compound & space group & case & measured & method & remark & result \\
\hline
V2MoSe6 & P-6m2 & +2% uniaxial strain along [11-20] & - & HSE06 & - & maximum site-projected spin moment 1.291 Bohr magnetons \\
epsilon-tellurium tetraiodide & - & -2.4% equibiaxial strain in (001) & - & r²SCAN+D3(BJ) & doubtful & directionally averaged hole effective mass (harmonic mean) 1.204 m0 \\
Ta2TiWCo8 & P-4m2 & at 2 GPa & - & r2SCAN & - & density of states within about 0.4 eV of the Fermi energy 1.059 states/eV per atom; spin polarization P close to the Fermi level -12.61 %; maximum site-projected spin moment 1.525 Bohr magnetons \\
C$_3$H$_3$BrN$_2$O$_3$ & P2$_1$/m & +1% equibiaxial strain in (001) & - & LDA & doubtful & electron effective mass 5.46 m0 \\
UPd2Sn3 & P6/mmm & - & - & PBEsol & not the ground state & calculated band-gap energy 0.00 eV \\
Sc$_4$ZrAg & P4/mmm & (001) in-plane biaxial strain of +2.4%, no out-of-plane cell relaxation & - & mBEEF & - & density of states within about 0.2 eV of the Fermi energy 1.335 states/eV per atom \\
ordered W$_{0.75}$Mo$_{0.25}$O$_3$ & I4mm & +2.4% strain along the [100] axis, no transverse cell relaxation & - & evGW0@r²SCAN & doubtful & absorption index k at 589 nm 0.173 \\
SrCaNI & P6$_3$mc & - & - & PBEsol & - & volume 24.1 Å³/atom \\
Sr2CaTi3O9 & Pm & - & - & LDA & - & calculated minimum direct energy gap 2.125 eV \\
Sc$_3$S$_4$ & C2/m & - & - & vdW-DF2 & - & calculated band-gap energy 0.00 eV \\
high tridymite (silica) & - & sheared by +3.6% between the [1$\bar{1}$00] and [0001] axes & - & HSE06 & doubtful & directionally averaged hole effective mass (harmonic mean) 1.410 m0 \\
Cd$_2$Zn$_4$S$_5$Se & P3m1 & - & - & Stillinger-Weber (force field) & - & second-order elastic constant C$_{44}$ 28.57 GPa; Poisson's ratio ν$_H$ in the Hill approximation 0.316; longitudinal wave speed c$_L$ in a polycrystal 5.234 km s⁻¹; aggregate shear-wave velocity V$_S$ 2.716 km s⁻¹; Θ$_D$ (elastic) 324.1 K \\
La$_2$CF$_2$ & R$\bar{3}$m & - & - & SevenNet-l3i5+D3(BJ) (machine-learned potential) & - & volume 18.9 Å³/atom \\
GeI$_3$ & R$\bar{3}$ & +3% equibiaxial strain in (10$\bar{1}$0) & - & r²SCAN+D3(BJ) & - & E$_{strain}$ 3.168 meV per atom; mean in-plane stress σ$_∥$ (positive = tensile) 0.407 GPa \\
ordered WReS$_{1.5}$Te$_{2.5}$ & P3m1 & - & - & optB88-vdW & - & calculated band-gap energy 0.00 eV \\
C3H12TlN & R3m, no. 160 & at a pressure of 3 GPa & - & LDA & doubtful & directionally averaged hole effective mass (harmonic mean) 1.017 m0 \\
GeH$_3$BCl$_5$AsSi & P2$_1$/m & at 1 gigapascals & - & DD-PBE0 & - & calculated minimum direct energy gap 4.909 eV \\
IrCu$_6$ & R$\bar{3}$m & - & - & PBEsol & - & formation enthalpy 0.10 eV/atom \\
Mn6Ga2Al & C2/m & - & - & HSEsol & - & density of states within about 0.2 eV of the Fermi energy 0.294 states/eV per atom; spin polarization P close to the Fermi level -27.70 %; maximum site-projected spin moment 3.939 Bohr magnetons \\
Ti$_5$Al & Cmmm & +0.8% equibiaxial strain in (001) & - & r2SCAN & doubtful: the average over energy may be far from the value at the Fermi level itself, and can even change the other way & density of states within about 0.2 eV of the Fermi energy 1.181 states/eV per atom \\
ScBr$_2$I & C2/m & -2.4% equibiaxial strain in (001) & - & r²SCAN+D3(BJ) & - & directionally averaged hole effective mass (harmonic mean) 0.761 m0; E$_{strain}$ 6.457 meV per atom; mean in-plane stress σ$_∥$ (positive = tensile) -1.282 GPa \\
MgLa$_3$O & Pmmm & - & - & PBEsol & - & Θ$_D$ (elastic) 233.6 K \\
VSn4 & I-42m & +2% uniaxial strain along [100] & - & r2SCAN & - & magnetic moment per atom 0.00 μB/atom \\
Pd5NiGe4 & Pm & +1.5% uniaxial strain along [100], other dimensions held & - & HSE06 & - & calculated band-gap energy 0.00 eV \\
cubic antiperovskite Sr$_3$SiO & Pm$\bar{3}$m & - & - & PBEsol & - & formation enthalpy -1.37 eV/atom \\
SnHg$_3$Se$_2$Te$_2$ & Cmm2 & - & - & WC & doubtful: it relaxed to a cell whose proportions differ from the given one's by over 8% & lowest zone-center optical phonon frequency (negative if imaginary) 12.13 1/cm \\
SrIn$_2$SnO$_6$ & R$\bar{3}$ & +0.5% equibiaxial strain in (0001) & - & HSE06 & - & (0001) out-of-plane strain -0.329 % \\
ordered CdSnSe$_{1.75}$Te$_{0.25}$ & Pmm2 & - & - & HSE06 & - & calculated band-gap energy 0.22 eV \\
RaPtCl$_6$ & R$\bar{3}$m & +1.5% equibiaxial strain in (0001) & - & HSE06 & - & calculated minimum direct energy gap 3.088 eV; median ħω of optical transitions 8.938 eV; E$_{strain}$ 0.231 meV per atom; mean in-plane stress σ$_∥$ (positive = tensile) 0.223 GPa \\
TiVSi & P4/nmm & - & - & PBEsol & - & density of states within about 0.2 eV of the Fermi energy 0.516 states/eV per atom \\
B2 titanium aluminide & - & - & TiAl (P4/mmm): band gap = 0 eV (metallic, no gap) & HSE06 & - & calculated band-gap energy 0.00 eV \\
LiZnBN$_2$ & I$\bar{4}$m2 & - & - & LDA & - & electron effective mass 0.44 m0 \\